Crystal	Symmetry	Case	experiment	Theory	Remark	Result
CuHfSi2	P4/nmm	-	-	HSE06	-	mean atomic volume 15.2 Å^3/atom
Ge2SeTe	-	sheet, +3% uniaxial strain along a shortest lattice vector, other dimensions held	-	HSE06	doubtful	ionization potential (IP) 4.64 eV
gallium	R-3m	-0.75% (0001) biaxial strain	unstrained Ga (Cmcm): volume 18.68 Å³/atom (257 K, diffraction)	PET-MAD-S 1.6 (machine-learned potential)	-	mean atomic volume 21.2 Å^3/atom
Cs2PdTe2	Immm	-	-	SevenNet-l3i5+D3(BJ) (machine-learned potential)	-	bulk modulus K 23 GPa